Calculated properties

ordered ZnS0.75Se0.25 (P-4m2), at 4 GPa | DFT-r2SCAN | lattice constant a: 3.800 Å | lattice constant c: 10.73 Å | density: 4.679 g/cm³ | mean distance to the nearest neighbour: 2.315 Å | shortest distance from S to its first shell of neighbours: 2.304 Å | longest distance from S to its first shell of neighbours: 2.306 Å
ordered LuAl0.5Ga0.5WO6 (P-3) | DFT-PBEsol | lowest optical phonon at the zone centre (negative if imaginary): 100.5 cm⁻¹ | mean electronic relative permittivity: 4.700 | long-wavelength refractive index (mean over directions): 2.168 | birefringence (extraordinary less ordinary index): -0.063
B20 CoSi, -1.2% strain applied along the [110] axis | DFT (LDA) | volume: 10 Å³/atom
L11 PtPd (R-3m) | TPSS | volume: 15 Å³/atom
ZrNbGe2Sb2 (P4mm) | r2SCAN+SOC | density of states within about 0.2 eV of the Fermi level: 0.277 states/eV per atom
H2AsPZrO6 (P3m1) | MACE-MPA-0+D3(BJ) (machine-learned potential) | energy of formation: -2.0 eV/atom
Ba2AuP (Fm-3m) | PET-MAD-S 1.6 (machine-learned potential) | shear modulus (Hill average): 22.28 GPa | Young's modulus (Hill average): 56.86 GPa | elastic constant C11: 87.81 GPa | elastic constant C12: 19.53 GPa | elastic constant C44: 16.64 GPa | Poisson's ratio (Hill average): 0.276
GeAsSe (Pnna), (001)-plane biaxial strain: -3% | DD-PBE0 | computed band gap: 2.4 eV
Nb4TaMo (P-3m1) | DFT-r2SCAN | density: 10.23 g/cm³ | mean distance to the nearest neighbour: 2.803 Å | lattice constant a: 4.650 Å | lattice constant c: 5.622 Å | mean distance from the Ta site to its 8 nearest neighbours: 2.836 Å
Cd2BeSeTe2 (Imm2) | PET-OMAD-S (machine-learned potential) | energy of formation: -0.4 eV/atom
ScIr2AuB2 (Cmmm) | DFT-r2SCAN | density of states within about 0.2 eV of the Fermi level: 0.371 states/eV per atom
MgPtCu2 (P4/mmm) | DFT-PBEsol | density of states within about 0.2 eV of the Fermi level: 0.209 states/eV per atom | mean Fermi velocity: 8.544 10⁵ m/s | shear modulus (Hill average): 68.67 GPa | Young's modulus (Hill average): 178.7 GPa | elastic constant C11: 208.8 GPa | elastic constant C12: 114.1 GPa
Rb2Cs2ThO4 (C2/m) | DFT-HSE06 | computed smallest direct gap: 3.135 eV
MnCoRuSn (Pmmm) | SCAN+rVV10 | net moment: 1.2 μB/atom
GaAl2P3 (C2221) | evGW0@r2SCAN | computed band gap: 2.2 eV
Ba2SrMgAg2 (I4/mmm) | PET-MAD-S 1.6 (machine-learned potential) | volume: 34 Å³/atom
ordered Rb0.5Na2.5P (P3m1) | DFT-r2SCAN | density: 2.017 g/cm³ | mean distance to the nearest neighbour: 2.948 Å | lattice constant a: 4.957 Å | mean distance from the Na site to its first shell of neighbours: 3.215 Å
LaZr2Ir2 (I4/mmm), at 3 GPa | DFT-r2SCAN | volume: 22 Å³/atom
ordered Mg0.2Cd0.6Hg0.2Te (R3m) | PET-OMat-S+D3(BJ) (machine-learned potential) | volume: 34 Å³/atom
CoSr2I6 (C2/m) | r2SCAN+rVV10 (remark: without LO-TO splitting) | top optical phonon: 214 cm-1
In2SeMoO8 (Cmmm) | DFT-PBEsol | computed band gap: 0.0 eV
cubic ReO3 | PET-OMAD-S (machine-learned potential) | volume: 13 Å³/atom; vs experiment: volume 13.02 Å³/atom (diffraction)
NbNiRhAl3 (I4/mmm) | DFT-HSE06 | computed band gap: 0.0 eV
BaLaTe2 (C2/m) | vdW-DF3-opt2 | density of states within about 0.4 eV of the Fermi level: 0.492 states/eV per atom